Compound; Space group; Case; experimental value; Method; Calculated band gap Eg [eV]
monoclinic AlGa₂NO₇; Cm; -; -; optB88-vdW; 2.65
hexagonal strontium telluride; P6₃/mmc; under uniaxial strain of -2.4% in the [112̄0] direction; unstrained SrTe (Fm-3m): smallest direct gap = 3.6 eV (optical spectroscopy); GW (G0W0 from r2SCAN); 3.08
cubic intermetallic MgTiIrGa; F4̄3m; -; -; HSE; 1.67
AgHg2AlSe3S; Cm; -; -; AM05; 0.20
tetragonal NOClF₄; I4cm; at a pressure of 3 GPa; -; rVV10; 2.14
trigonal Ta₂MoSe₄Te₂; P3m1; under uniaxial strain of -3.6% in the [112̄0] direction; -; HISS; 0.00
monoclinic Y₂H₂SeS₃; Pm; -; -; HSE06+D3(BJ); 2.78
triclinic SrAg₂SiSSe₃; P1; -; -; DD-RSH-CAM+SOC; 1.60
Li5CuO4; C2/m; -1.5% biaxial strain in the (100) plane, other dimensions held; -; TASK; 1.60
tetragonal ordered Ga₀.₈Al₀.₂Sb; I4̄; -; Ga0.8Al0.2Sb (alloy, F-43m): band gap = 0.94 eV (300 K, cast ingot, p-type 8.6e17 to 2.8e18 cm-3, optical); HISS; 1.45
delafossite silver gallium oxide; R3̄m; (0001)-plane biaxial strain: -1%; unstrained AgGaO2 (3-layer polytype, R-3m): band gap = 2.5 eV (powder, diffuse reflectance); HSE; 2.04
rhombohedral CsMgZnBO₃Br₂; R3; -; -; vdW-DF-cx; 4.25
AsF4; P1; -; -; SOGGA; 4.26
Li2InAlSe4; I-42m; -; -; HSE; 2.56
Tl2KGaF6; Fm-3m; -; -; HSE; 5.95
rhombohedral cadmium cyanamide; R3̄m; (112̄0)-plane biaxial strain: +1.6%; -; DD-RSH-CAM; 4.30